Calculations on NiAs-type chromium(II) telluride with PBEsol yield a net magnetization of 1.71 μB per atom. Experiment gives CrTe (P63/mmc) a saturation moment per atom of 1.065 μB (10 K, magnetisation against field).
Calculations on the (010) surface of Fe3Co (Cmmm) (7.9 Å film) with PBE yield a net magnetization of 2.35 μB per atom.
With PBE, we obtain for a (111) film of cobalt metal (around 8 Å in thickness) a net magnetization of 1.68 μB per atom.
With LDA, we obtain for a CoNi2(0001) slab (P-3m1) (film thickness 18.0 Å) a net magnetization of 1.01 μB per atom.
Calculations on a sheet of chromium phosphorus tetrasulfide with HSE06 yield a net magnetization of 0.50 μB per atom.
With PBE, we obtain for a CoCu(11-20) slab (R-3m) (film thickness 8.6 Å) a net magnetization of 0.81 μB per atom.
With r2SCAN, we obtain for the (10-10) surface of RhCo (R-3m) (5.3 Å film) a net magnetization of 1.57 μB per atom.
Calculations on a (110) film of CoAgAl2 (about 8 Å thick (on the ordered crystal's own axes)) with PBE yield a net magnetization of 0.00 μB per atom.
Calculations on a Mn2RuGe(100) slab (Ama2) (film thickness 4.1 Å) with PBE yield a net magnetization of 1.42 μB per atom.
With PBE, we obtain for the (100) surface of Co2NiAl (I4/mmm) (3.5 Å film) a net magnetization of 0.90 μB per atom.
With optB88-vdW, we obtain for CoIr (P4/mmm) a net magnetization of 0.48 μB per atom.
With TPSS, we obtain for a sheet of cobalt dichloride (P-3m1) (2-layer-thick film) a net magnetization of 1.00 μB per atom.
Calculations on CoAg2Cu (C2/m) with PBEsol yield a net magnetization of 0.41 μB per atom.
Calculations on a Fe2CoNi(010) slab (Cm) (film thickness 6.3 Å) with PBE yield a net magnetization of 2.01 μB per atom.
With PBE, we obtain for a Mn2NiZn(110) slab (P4/mmm) (film thickness 6.1 Å) a net magnetization of 2.01 μB per atom.
With PBEsol, we obtain for a CoAgIr(100) slab (Imm2) (film thickness 5.4 Å) a net magnetization of 1.05 μB per atom.
With LDA, we obtain for C14 ZrMn2 a net magnetization of 0.00 μB per atom.
With PBE+D3, we obtain for a CeCu2SiGe(100) slab (I4mm) (film thickness 4.1 Å) a net magnetization of 0.17 μB per atom.
Calculations on the (100) surface of MnFeNi2 (I-4m2) (3.6 Å film) with PBE yield a net magnetization of 2.11 μB per atom.
With PBEsol, we obtain for IrNiCu (P3m1) a net magnetization of 0.20 μB per atom.
Calculations on a sheet of rhombohedral CrCl3 (R-3) (1 layer) with optB88-vdW yield a net magnetization of 0.75 μB per atom.
Calculations on Co3Ir (Pm-3m) with PBE yield a net magnetization of 1.20 μB per atom.
With PBE, we obtain for CrPtTe4 (P-3m1) a net magnetization of 0.46 μB per atom.
With PBE, we obtain for a VTiO4(100) slab (Cmmm) (film thickness 6.5 Å) a net magnetization of 0.17 μB per atom.